First-principles data

Be2SiO4 (R-3) | HSE06 | formation energy from the elements -2.90 eV/atom [measured: formation enthalpy = -2149.3 kJ/mol (phenacite, 298 K)]
half-Heusler SnCoTi | optB88-vdW | formation energy from the elements -0.34 eV/atom
zircon-type CrYO₄ | RPBE | formation energy from the elements -2.50 eV/atom
orthorhombic FeNdO₃ (Pnma) | revPBE+D3 | formation energy from the elements -2.34 eV/atom [measured: formation enthalpy = -1362 kJ/mol (298.15 K)]
hexagonal Mn₃Ge (P6₃/mmc) | PBEsol | formation energy from the elements -0.08 eV/atom
rock-salt CrN | optB86b-vdW | formation energy from the elements -0.66 eV/atom [measured: formation enthalpy = -28.2 kcal/mol (rock salt (B1), 298 K)]
PbBrF (P4/nmm) | rev-vdW-DF2 | formation energy from the elements -1.74 eV/atom
alpha-ThC₂ (C2/c) | PET-OMATPES (a learned potential that was trained on r2SCAN), at its own relaxed structure and not DFT's | formation energy from the elements -0.39 eV/atom [measured: formation enthalpy = -0.404 eV/atom (α, monoclinic)]